{"formula": "ScInGaN3", "sg": "No. 156", "xc": "DFT-LDA", "calculated band gap [eV]": 1.48}
{"formula": "Hf2ZrSi3N8", "sg": "No. 1", "xc": "GGA-PBE", "calculated band gap [eV]": 2.70}
{"formula": "(11-20) CuPt-ordered In0.5Al0.5P surface", "sg": "No. 160", "case": "d_slab = 6.0 Å", "xc": "DFT-LDA", "calculated band gap [eV]": 0.54, "observed": "In0.5Al0.5P (zincblende random alloy, F-43m): smallest direct gap 2.6 eV (film, low-temperature optical absorption)"}
{"formula": "Mg8ZnCdO10", "sg": "R-3m", "xc": "rSCAN", "calculated band gap [eV]": 2.71}
{"formula": "(010) Ga2Al2P3As surface", "sg": "No. 8", "case": "d_slab = 7.9 Å", "xc": "GGA-PBE", "calculated band gap [eV]": 1.30}
{"formula": "WCrSi4", "sg": "C2/m", "case": "(100) surface, 3.8 Å film", "xc": "rev-vdW-DF2", "remark": "doubtful", "calculated band gap [eV]": 0.00}
{"formula": "Ag3Cu2AuIn2", "sg": "No. 25", "xc": "GGA-PBEsol", "calculated band gap [eV]": 0.00}
{"formula": "In2AlGaN4", "sg": "No. 6", "xc": "GGA-PBE", "calculated band gap [eV]": 0.82}
{"formula": "SnSi5", "sg": "No. 38", "xc": "AM05", "calculated band gap [eV]": 0.00}
{"formula": "(110) NiRu surface", "sg": "No. 123", "case": "d_slab = 9.0 Å", "xc": "RPBE", "calculated band gap [eV]": 0.00}
{"formula": "monoclinic ZrO2", "sg": "No. 14", "xc": "revPBE", "calculated band gap [eV]": 3.60, "observed": "band gap 5.5 eV"}
{"formula": "zinc-blende InP", "sg": "F-43m", "xc": "GGA-PBE", "calculated band gap [eV]": 0.69, "observed": "band gap 1.34 eV (298 K)"}
{"formula": "w-BN", "sg": "P63mc", "case": "(11-20) surface, 10.2 Å film", "xc": "revPBE", "calculated band gap [eV]": 4.08, "observed": "bulk BN (h-BN, P63/mmc): band gap 5.97 eV (approximate)"}
{"formula": "HgIn2Se4", "sg": "No. 5", "xc": "PBEsol+D3(BJ)", "calculated band gap [eV]": 0.53, "observed": "HgIn2Se4 (I-4): band gap 1.58 eV (experimental column of Table 2)"}
{"formula": "antifluorite Mg2Ge", "sg": "Fm-3m", "xc": "r²SCAN", "calculated band gap [eV]": 0.43, "observed": "band gap 0.57 eV (0 K, indirect)"}
{"formula": "AlN", "sg": "F-43m", "case": "(110) surface, 9.3 Å film", "xc": "GGA-PBE", "calculated band gap [eV]": 2.59, "observed": "bulk AlN (zincblende, F-43m): band gap 5.4 eV (298 K)"}
{"formula": "Sn2Ge2S3Te", "sg": "No. 6", "case": "two-dimensional (2D) nanosheet, layer count 2", "xc": "HSE06@PBE", "calculated band gap [eV]": 0.60}
{"formula": "NaH", "sg": "Fm-3m", "case": "(110) surface, 6.8 Å film", "xc": "GGA-PBEsol", "calculated band gap [eV]": 2.84}
{"formula": "(001) C49-TiSi2 surface", "case": "d_slab = 7.1 Å", "xc": "r²SCAN", "calculated band gap [eV]": 0.00, "observed": "bulk TiSi2 (C49, Cmcm): band gap 0 eV (metallic, no gap)"}
{"formula": "(010) orthorhombic CsPbBr3 surface", "case": "d_slab = 9.1 Å", "xc": "HSE", "calculated band gap [eV]": 4.10}
{"formula": "SnGeBi4Te8", "sg": "No. 12", "case": "two-dimensional (2D) nanosheet, layer count 2", "xc": "HSE", "calculated band gap [eV]": 0.93}
{"formula": "Cd6SeS2Te3", "sg": "No. 157", "xc": "HSEsol", "calculated band gap [eV]": 0.88}
{"formula": "(100) alpha-TiO surface", "sg": "No. 12", "case": "d_slab = 14.1 Å", "xc": "rev-vdW-DF2", "calculated band gap [eV]": 0.00}
{"formula": "LiNbO3-type LiTaO3", "xc": "HSE06@PBE", "calculated band gap [eV]": 5.66, "observed": "band gap 4.71 eV (UV absorption edge)"}